Simulation summary

SrCu2Sb2 (space group P4/nmm), neutral Sr interstitial, 30-atom cell, from the pure elements by PBEsol => E_f 3.0 eV
B1 common salt, (110) facet, t_film = 16.1 Å by PBE => mean distance to the closest neighbouring atom 2.785 Å, slab thickness between the outermost nuclei 14.13 Å, closest atom–atom distance 2.713 Å
hexagonal yttrium manganese tin germanide YMn6SnGe5 (space group P-6m2) by MACE-MPA-0 (machine-learned potential) => volume per atom 15 Å^3/atom
monoclinic mercury lead tin sulfide HgPb2SnS4 (space group P2/m) by SevenNet-0 (machine-learned potential) (remark: doubtful: the cell and its end members may not have kept one structure) => ΔH_mix relative to Pb3SnS4 (Cmmm) and Hg3SnS4 (Cmmm) 20.17 meV/atom
Cu3Au-type Ni3Pt by MACE-MPA-0 (machine-learned potential) => K_0 213 GPa
tetragonal KBa4Sb3O (space group I4/mcm), neutral Ba self-interstitial, pure-element reservoirs, 36-atom supercell by PBE => E_f 1.4 eV
α-caesium chloride, (110) facet, t_film = 17.2 Å by PBE+D3(BJ) => conduction band minimum below the vacuum level 0.9 eV
rhombohedral indium aluminum sulfide InAlS3 (space group R32), Ge dopant on an In site, substitution level 1/6 by PET-OMat-S (machine-learned potential) => substitutional energy 1.1 eV
NiCu (space group Pm-3m), (110) surface, 9.8 Å film by PBEsol => E_surf 2.1 J/m2
indium monoantimonide-I, neutral Sb on the In site, periodic cell with 32 atoms by PBEsol (remark: doubtful: the moment doesn't fit the electron count, so bands are partly filled on this k-mesh) => net magnetic moment of the simulation cell (spin only) 0.749 μ_B, largest on-site spin moment 0.057 μ_B
hexagonal hafnium tantalum nitride HfTaN2 (space group P-6m2), (11-20) facet, t_film = 6.0 Å by r²SCAN (remark: doubtful: it includes the strain energy of another functional's geometry) => E_surf 2.5 J/m2
Nb (space group Im-3m), (111) surface, 13.2 Å film by EAM (force field) => E_surf 2.5 J/m2 [measured: Nb (Im-3m): mean surface energy 2.1 J/m² (high temperature, near melting point)]
zinc-blende aluminum monophosphide, S dopant on a P site, substitution level 1/16 by r²SCAN (remark: doubtful) => net magnetic moment of the simulation cell (spin only) 0.006 μ_B, largest on-site spin moment 0.000 μ_B
HfZrO4 (space group P21/m), (001) surface, 7.1 Å film by SevenNet-l3i5 (machine-learned potential) (remark: doubtful: the cells may differ in a second way, such as a distortion that only some of them made, so their differences needn't come from the stated change) => E_surf 1.0 J/m2
VNbSe4 (space group Cmmm), (100) surface, 8.7 Å film by MACE-MPA-0 (machine-learned potential) => E_surf 0.2 J/m2
B2 ScAg (space group Pm-3m), (110) surface, 7.2 Å film by PW91 (remark: doubtful: it includes the strain energy of another functional's geometry) => E_surf 1.1 J/m2
Si4Ge3C (space group P-43m) by vdW-DF-cx (remark: doubtful: it includes the strain energy of another functional's geometry) => ΔH_f 0.2 eV/atom
Ruddlesden-Popper rubidium tetrachlorocadmate by PBE (remark: doubtful: it includes the strain energy of another functional's geometry) => ΔH_f -1.7 eV/atom
tetragonal ordered Mo0.25W0.75Se3 (space group P4) by PBE+D3(BJ) (remark: doubtful: the gap is so narrow that the bands may be inverted) => m_h* (harmonic average over directions) 0.574 m₀
In, (110) film, about 15 Å thick by PBE => calculated band gap 0.0 eV
hexagonal cadmium(II) telluride, (10-10) facet, t_film = 4.0 Å by PBE => conduction band minimum below the vacuum level 3.7 eV [measured: CdTe (F-43m): electron affinity 4.28 eV]
AgO (space group I41/a), (001) surface, 9.2 Å film by PBEsol => workfunction 5.0 eV
triclinic Mg4Si3GeN8 (space group P1) by PBEsol => volumetric mass density 3.479 g/cm^3, mean distance to the closest neighbouring atom 1.835 Å, a-axis length 5.037 Å, b lattice parameter 5.330 Å, unit-cell edge length c 6.509 Å, mean Ge–neighbor distance (4 nearest neighbors) 1.857 Å
monoclinic W-Mo-Pt-Ag compound WMo3Pt2Ag2 (space group Pm), Mg dopant on an Ag site (next to 2 Ag, 6 Mo and 4 Pt), dopant: Mg, 25% by PBEsol => a-axis length 5.555 Å, b lattice parameter 4.502 Å, unit-cell edge length c 5.588 Å, average distance from the dopant site to its 12 nearest neighbors 2.796 Å, relative change in mean atomic volume 0.215 %
Al4N3F3 (space group C2), (100) surface, 16.4 Å film by PBEsol (remark: doubtful: it includes the strain energy of another functional's geometry) => E_surf 1.8 J/m2
MgCu2-type SrAl2 (space group Fd-3m), neutral Sr vacancy, 48-atom cell by LDA (remark: doubtful: the average over energy may be far from the value at the Fermi level itself, and can even change the other way) => density of states N(E) averaged over approximately E_F ± 0.4 eV 0.566 states/eV per atom
rhombohedral ScGaAlInO6 (space group R3) by RPBE => m_h* (harmonic average over directions) 1.691 m₀
hexagonal titanium molybdenum sulfide TiMo3S8 (space group P-6m2), neutral Mo on the S site (site 2 of 4), pure-element reservoirs, 36-atom supercell by PET-MAD-S 1.6 (machine-learned potential) (remark: doubtful: it includes the strain energy of another functional's geometry) => E_f 3.8 eV
orthorhombic Cu-Ni-Sn compound Cu2NiSn (space group Ama2) by MACE-MPA-0 (machine-learned potential) => G_Hill 44.35 GPa, E_Hill 118.8 GPa
gallium germanium telluride, neutral Ge on the Te site in a sheet, periodic cell with 24 atoms by MS2 (remark: doubtful) => conduction band minimum below the vacuum level 4.6 eV
orthorhombic ordered W0.5Mo0.5 (space group Cmmm) by EAM (force field) => volume per atom 16 Å^3/atom
orthorhombic tungsten molybdenum silicide W2MoSi6 (space group C222), (001) facet, t_film = 19.8 Å by PBEsol => workfunction 4.3 eV